Simulation summary

Q: What does HSE06 give for BiVO2(SeO3)2 (P21/c) (on the r2SCAN structure) (remark: it relaxed far from the starting structure)?
A: The theoretical direct gap Eg^dir is 3.69 eV.

Q: What does r²SCAN+rVV10 give for Pt2Er (Fd-3m)?
A: The a is 7.569 Å.
Experiment gives it a = 7.575 Å (diffraction).

Task: estimate the r²SCAN+D4 result for NiTa2S5 (Cmcm).
Answer: E_form -1.07 eV/atom

Q: What does HSE06 give for Zn2EuP2 (P-3m1)?
A: The a is 4.089 Å and the c is 7.008 Å.
In the lab, Zn2EuP2 (P-3m1) shows a = 4.087, c = 7.007 Å (300 K, powder XRD).

Q: What does SCAN give for InSb-I (remark: without LO-TO splitting)?
A: The top zone-centre optical mode is 174 cm^-1.
In the lab, it shows a highest zone-centre phonon of 180 cm⁻¹ (zinc blende, Raman spectroscopy).

Q: What does OFR2 give for α-SnSe?
A: The mean atomic volume is 26.5 Å³/atom.
Measurements on SnSe (Fm-3m) find a volume of 27.27 Å³/atom (diffraction).

Task: estimate the vdW-DF3-opt2 result for PbVO3Cl (Pnma).
Answer: E_form -2.06 eV/atom

Task: estimate the rVV10 result for smithsonite (ZnCO3) (R-3c).
Answer: single-crystal elastic constant C33 149 GPa, single-crystal elastic constant C44 40.5 GPa and single-crystal elastic constant C66 65.4 GPa

Q: What does BLYP give for Bi2I4O13 (P212121)?
A: The E_form is -0.49 eV/atom.

Q: What does vdW-DF3-opt2 give for Sn3MgCs2Se8 (P212121)?
A: The a is 7.901 Å, the b is 12.556 Å and the c is 18.471 Å.
As measured, Sn3MgCs2Se8 (P212121) has a = 7.905, b = 12.766, c = 18.474 Å (293 K, diffraction, on the paper's own axes).

Q: What does rev-vdW-DF2 give for NaH3Se2O6 (P21/c)?
A: The mean atomic volume is 11.8 Å³/atom.

Task: estimate the HSEsol result for Ta2NiBa3O9 (P-3m1).
Answer: clamped-ion dielectric permittivity ε(∞) 4.41